Computed values

With hybrid DFT (HSE06), we obtain for the Bi(Sc)^{0} defect (next to 2 Bi, 1 Se and 3 Te) in monoclinic Sc4BiTe2Se [P2/m, no. 10] (32-atom simulation cell, with respect to the elemental phases) (remark: doubtful: it includes the strain energy of another functional's geometry) a formation energy of 2.9 eV.
Calculations on the Ni(Br)^{0} defect in tetragonal CsNiC2N2Br [I4/mmm, no. 139] (28-atom simulation cell, with respect to the elemental phases) with BEEF-vdW yield a formation energy of 5.0 eV.
Calculations on BaOsTeO6 [P312] with hybrid DFT (HSE06) (remark: doubtful) yield a theoretical widest gap near the Fermi level of 1.449 eV.
Calculations on the Si(P) defect (site 3 of 3) in monoclinic SrPt4P6 [C2/c, no. 15] (1 out of 24) with hybrid DFT (HSE06) (remark: doubtful: it includes the strain energy of another functional's geometry) yield a substitution energy of 1.2 eV.
Calculations on the (100) orthorhombic TiAl5 surface [Cmmm, no. 65] (film thickness 7.9 Å) with DFT (r2SCAN) yield a density of states within about 0.2 eV of the Fermi level of 0.613 states/eV per atom.
With DFT (PBEsol), we obtain for the (100) orthorhombic La2SnSe5 surface [Pbam, no. 55] (film thickness 12.1 Å) a density of states within about 0.2 eV of the Fermi level of 0.133 states/eV per atom.
Calculations on the (001) monoclinic PbSeO4 surface (film thickness 10.5 Å) with rev-vdW-DF2 yield an electron affinity of 4.2 eV.
With SOGGA, we obtain for hexagonal LiYbPb [P-6m2, no. 187] a density of states within about 0.2 eV of the Fermi level of 0.371 states/eV per atom.
With DFT (PBEsol), we obtain for the (10-10) hexagonal Y3NiGa3Sn2 surface [P-62m, no. 189] (film thickness 6.2 Å) a density of states within about 0.2 eV of the Fermi level of 0.554 states/eV per atom.
With hybrid DFT (HSE06), we obtain for the (010) orthorhombic Ni5Si surface [Cmmm, no. 65] (film thickness 15.3 Å) (remark: doubtful: it includes the strain energy of another functional's geometry) a surface energy of 2.4 J/m2.
With r²SCAN+rVV10, we obtain for rhombohedral HfTa2NbC4 [R3m, no. 160] a density of states within about 0.4 eV of the Fermi level of 0.288 states/eV per atom.
With DFT (r2SCAN), we obtain for the V(Zr)^{0} defect in monoclinic ZrTi2NiSi4 [Pm, no. 6] (32-atom supercell) a density of states within about 0.4 eV of the Fermi level of 0.532 states/eV per atom.
Calculations on V substituting for Al in C11b Cr2Al [I4/mmm] (1 in 9) with r²SCAN+rVV10 yield a density of states within about 0.4 eV of the Fermi level of 0.702 states/eV per atom.
Calculations on monoclinic BaTa2Se2S4 [Cm, no. 8] with hybrid DFT (HSE06) yield a theoretical band gap of 1.7 eV.
Calculations on CaAuAl [P4/nmm] with PET-OMAD-S (machine-learned potential) (remark: without LO-TO splitting) yield a highest zone-center phonon of 289 cm-1.
With HSEsol, we obtain for the Se(i)^{0} defect in rhombohedral ScZrPSe [R3m, no. 160] (52-atom supercell) a density of states within about 0.4 eV of the Fermi level of 0.280 states/eV per atom.
Calculations on the Fe(Cu) defect in cubic Mg2NiCu [Fm-3m, no. 225] (1 out of 8) with DFT (r2SCAN) yield a lattice constant a of 6.141 Å, a mean distance from the doped site to its 8 nearest neighbours of 2.721 Å and a change in volume per atom of 0.612 %.
With DD-r²SCANH, we obtain for the V(O)^{0} defect (site 3 of 4) in triclinic Cs2Li2TiO4 [P-1, no. 2] (36-atom supercell) (remark: doubtful) a theoretical widest gap near the Fermi level of 3.413 eV.
Calculations on Ga substituting for In in Mg2HfIn [P4/mmm] (1 in 8) with DFT (PBEsol) yield a substitution energy of -0.2 eV.
With HSE06+D3, we obtain for a 2D form of rhombohedral InS [R-3m, no. 166] (2-layer stack) a theoretical smallest direct gap of 2.243 eV and a hole mass (harmonic mean over directions) of 6.048 m_e. In the lab, bulk InS (Pnnm) shows a smallest direct gap of 2.45 eV (single crystal, 290 K, electroreflectance).
With hybrid DFT (HSE06), we obtain for Br substituting for Se in AgAlGeSe4 [I-4] (1 in 20) a lattice constant a of 5.904 Å, a lattice constant c of 10.53 Å, a mean distance from the doped site to its 3 nearest neighbours of 2.746 Å and a change in volume per atom of 2.035 %.
With PET-MAD-S 1.6 (machine-learned potential), we obtain for tetragonal Hf3Zn2 [P4/mmm, no. 123] an elastic constant C44 of 59.64 GPa, a Poisson's ratio (Hill average) of 0.362, a longitudinal speed of sound in a polycrystal of 3.605 km/s, a transverse speed of sound in a polycrystal of 1.679 km/s and an elastic Debye temperature of 212.3 K.
Calculations on the (001) monoclinic Ta2WGe3Si3 surface [C2, no. 5] (film thickness 13.2 Å) with hybrid DFT (HSE06) yield a work function of 4.2 eV.
Calculations on a 2D form of monoclinic ordered WS1.4Se0.6 [Cm, no. 8] (number of layers: 1) with TM (remark: doubtful: it includes the strain energy of another functional's geometry) yield a formation energy of -0.8 eV/atom.
With DFT (r2SCAN), we obtain for Cr2SbTe6 [P-31m] (remark: not the ground state) a theoretical band gap of 0.0 eV.
With DFT (LDA), we obtain for a neutral Ge-on-Al antisite in Co2Al2Ge [P-3m1] (30-atom cell) a density of states within about 0.4 eV of the Fermi level of 0.580 states/eV per atom.
Calculations on the V(C)^{0} defect (next to 6 Ti) in hexagonal Ti2MoC2Si [P63mc, no. 186] (48-atom supercell) with DFT (r2SCAN) yield a density of states within about 0.4 eV of the Fermi level of 0.344 states/eV per atom.
Calculations on tetragonal Ca4Ga2N [I41/amd, no. 141] with DFT (r2SCAN) yield a formation energy of -0.7 eV/atom.
Calculations on a neutral S vacancy (6-fold site) in Mg6CrS8 [Fm-3m] (30-atom cell) with hybrid DFT (HSE06) yield a density of states within about 0.4 eV of the Fermi level of 0.000 states/eV per atom, a net spin moment of the cell of 6 μB and a largest spin moment on one atom of 2.977 μB.
With SCAN+rVV10, we obtain for the (11-20) surface of InAl3As3Sb [R3m] (4.2 Å film) a theoretical band gap of 1.9 eV.
Calculations on the (001) tetragonal LiScF4 surface [I41/a, no. 88] (film thickness 10.0 Å) with r²SCAN+rVV10 yield an electron affinity of 2.9 eV.
Calculations on the Ga(In)^{0} defect (next to 1 In, 1 S and 2 Se) in monoclinic In3GaSe2S2 [Pm, no. 6] (32-atom simulation cell, with respect to the elemental phases) with rVV10 yield a formation energy of -0.2 eV.